First-principles data

| Formula | Symmetry | Functional | Remark | E_f [eV/atom] | experiment |
|---|---|---|---|---|---|
| hexagonal WHfN2 | P-6m2 | DFT (PBEsol) | - | -1.05 | - |
| tetragonal HfTaNbN3 | I4mm | PBE+rVV10L | doubtful: it includes the strain energy of another functional's geometry | -1.32 | - |
| trigonal Zr2TaC2N | P-3m1 | DFT (PBEsol) | - | -1.24 | - |
| chalcopyrite CuTlSe2 | - | DFT-LDA | doubtful: it includes the strain energy of another functional's geometry | -0.19 | formation enthalpy = -97.91 kJ/mol, or -0.2537 eV/atom (298 K, EMF with Cu4RbCl3I2 solid electrolyte) |